## Co2AuSe4 (I41/amd), neutral Co vacancy, 28-atom cell, from the pure elements
PET-OMat-S (machine-learned potential) results
E_form: 2.04 eV

## Ga1 In1 S4 Sr1 (I222)
vdW-DF3-opt1 results
remark: doubtful: it includes the strain energy of another functional's geometry
E_mix (ref. SrIn2S4 and SrGa2S4, both I422): 4.327 meV per atom

## YC (yttrium monocarbide) (C2/m), (010) surface, 8.7 Å thin film
r2SCAN results
work function Φ: 3.20 eV

## Al1 O5 Sc1 Ti1 (Cmc2_1), point defect P_{O} (site 1 of 5), 1/30 substitution
PBEsol results
net spin magnetic moment per cell: 1 Bohr magnetons
maximum local spin moment: 0.501 Bohr magnetons

## beta-zinc molybdate, vanadium on the zinc site, 1/4 substitution
r2SCAN results
net spin magnetic moment per cell: 3 Bohr magnetons
maximum local spin moment: 1.866 Bohr magnetons

## Cu2 Mg1 S2 Se2 Si1(110) slab (Fmm2), 8.3 Å thin film
r2SCAN results
ionization potential: 5.42 eV

## Al3 In4 Sb7 (Imm2)
r2SCAN results
a: 4.517 Å
lattice constant b: 31.60 Å
c-axis length: 6.386 Å

## perovskite cadmium metastannate, vanadium on the tin site, 1/8 substitution
r2SCAN results
a: 5.563 Å
lattice constant b: 7.875 Å
c-axis length: 5.453 Å
average distance from the impurity site to the 6 nearest atoms: 1.973 Å
relative change in volume per atom: -1.449 %

## Cu1 Ti3(110) slab (P4/mmm), 4.0 Å thin film
LDA results
remark: doubtful: it includes the strain energy of another functional's geometry
surface energy: 1.99 J/m²

## Cd2 Mg1 S3(001) slab (Immm), 11.3 Å thin film
HSE06 results
theoretical minimum vertical band gap: 1.451 eV

## Al1 C2 Sn1 Ti4(11-20) slab (P-6m2), 4.6 Å thin film
HSE06 results
theoretical energy gap: 0.00 eV

## FePbO3 (R-3)
LDA results
near-Fermi-level density of states (DOS, window half-width ≈ 0.2 eV): 0.614 states/eV per atom
spin polarisation near the Fermi level: -99.99 %
maximum local spin moment: 1.649 Bohr magnetons
experimental value: FePbO3 (charge-ordered orthorhombic perovskite superstructure, Cmcm): ordered moment 3.8 μB (for Fe, 2 K, neutron powder diffraction)

## In1 Nb2 Rh2 (I4/mmm)
r2SCAN results
a: 3.216 Å
c-axis length: 16.32 Å
mass per unit volume: 9.968 g/cm^3
mean distance to the closest neighbouring atom: 2.719 Å
mean interatomic distance between niobium and its 8 nearest neighbouring atoms: 2.775 Å

## ordered Cs1.5Na1.5As (R-3m), point defect v_{Na}^{0}, 32-atom simulation cell
HSE06 results
net spin magnetic moment per cell: 1 Bohr magnetons
maximum local spin moment: 0.337 Bohr magnetons

## Cs1 Ga1 Se2 (C2/c)
PBEsol results
polycrystalline transverse sound velocity: 1.236 km/s
θD from the mean sound velocity: 127.5 K

## ordered Hf0.75Ti0.25Te2 (R-3m)
HISS results
theoretical energy gap: 0.00 eV

## Ag2 Au5(110) slab (C2/c), 9.3 Å thin film
r2SCAN results
surface energy: 1.01 J/m²

## V15W (Cmmm)
PBEsol results
near-Fermi-level density of states (DOS, window half-width ≈ 0.4 eV): 1.561 states/eV per atom

## MgRuGa (Amm2), (100) surface, 14.7 Å film
PBEsol results
surface energy: 1.41 J/m²

## wurtzite ZnSe (P63mc), Fe substituting for Zn, 5.56% Fe
PBEsol+DMFT results
maximum long-time d-shell magnetic moment in the paramagnetic phase: 3.838 Bohr magnetons
largest equal-time local magnetic moment of any d shell: 3.865 Bohr magnetons

## Ge3 La2 Sn1 Zn4 (C222), point defect Al_{Ge} (4-fold site), 1/9 substitution
HSE06 results
near-Fermi-level density of states (DOS, window half-width ≈ 0.4 eV): 0.323 states/eV per atom

## Al5 Fe1 Sc1 (P4/mmm), point defect Ni_{Fe}, 1/4 substitution
PET-OMat-S (machine-learned potential) results
energy of substitution: -0.67 eV

## Fe4 Pd2 Pt3(001) slab (C2/m), 23.0 Å thin film
r2SCAN results
mean distance to the closest neighbouring atom: 2.565 Å
film thickness measured between the outermost atomic centers: 21.76 Å
smallest interatomic separation: 2.436 Å

## La1 O6 Pb1 Sb1(11-20) slab (P312), 8.2 Å thin film
WC results
conduction band minimum below the vacuum level: 5.08 eV